Simulation summary

## Al3CoNi2 (No. 11)
LAK results
electronic density of states near the Fermi level (within about 0.4 eV): 0.534 states/eV per atom

## ordered Ga0.5Al0.5N (No. 156), ε_biax = +2% in the (0001) plane, all other strains zero
PBEsol results
mean nearest-neighbour distance: 1.931 Å
min. Al–1NN distance: 1.914 Å
longest Al–X distance (X = first-shell neighbor): 1.936 Å

## O7TaY3 (No. 67)
WC results
calculated energy gap: 2.01 eV

## CoFeNi (No. 107), (100) biaxial strain, ε = +1%
PBE results
electronic density of states near the Fermi level (within about 0.2 eV): 1.127 states/eV per atom
mean Fermi speed: 2.560 10⁵ m/s
spin polarisation near the Fermi level: -70.91 %
largest single-site spin moment (m_max): 2.640 Bohr magnetons
strain energy: 1.752 meV atom⁻¹
average in-plane stress (tensile positive): 2.898 GPa

## beta-cobalt aluminide, at 6 GPa
PBE results
lattice parameter a: 2.821 Å
theoretical density: 6.352 g cm⁻³
mean nearest-neighbour distance: 2.443 Å
min. Co–1NN distance: 2.443 Å
longest Co–X distance (X = first-shell neighbor): 2.443 Å
relative volume variation: -3.080 %
experimental value: CoAl (β, CsCl type, Pm-3m) at ambient pressure: a = 2.864 Å; CoAl (cubic, Pm-3m) at ambient pressure: density = 6.04 g/cm³ (theoretical density)

## GeO6Si2 (No. 21), -2% axial strain in the [100] direction
PBE0@PBE results
calculated direct gap Eg,dir: 7.340 eV

## PrSbTe (No. 129)
MACE-MPA-0 (machine-learned potential) results
V/N: 30.7 Å³ per atom

## ScAlO3 (R3), R3 order with 71% unlike pairs
PBEsol results
V/N: 10.0 Å³ per atom
experimental value: ScAlO3 (Pnma): volume = 9.30 Å³/atom (293 K, diffraction)

## titanium dioxide (TiO2) (No. 152), +1% axial strain in the [0001] direction
PBE results
V/N: 20.1 Å³ per atom
experimental value: unstrained TiO2 (P42/mnm): volume = 10.41 Å³/atom (diffraction)

## Bi2SbS3 (P-3m1)
PBEsol results
electronic density of states near the Fermi level (within about 0.2 eV): 0.503 states/eV per atom

## beta-iron monoboride
PBEsol results
remark: doubtful
electronic density of states near the Fermi level (within about 0.2 eV): 0.863 states/eV per atom

## SiSn (Pm-3m)
LDA results
ΔEf: 0.53 eV/atom

## FePd (No. 221), lattice parameters set to CoFe values
r²SCAN results
total magnetic moment per atom: 1.70 Bohr magnetons per atom
experimental value: unstrained FePd (alloy, Fm-3m): saturation moment per atom = 1.685 μB (magnetic induction)

## niobium arsenide (NbAs) (No. 187)
PBEsol results
V/N: 17.1 Å³ per atom
experimental value: NbAs (I41md): volume = 17.39 Å³/atom (diffraction)

## GeNi3PdSi3 (No. 6)
SCAN results
electronic density of states near the Fermi level (within about 0.2 eV): 0.249 states/eV per atom

## Co6Ge6Zr (No. 191)
PBEsol results
electronic density of states near the Fermi level (within about 0.4 eV): 0.732 states/eV per atom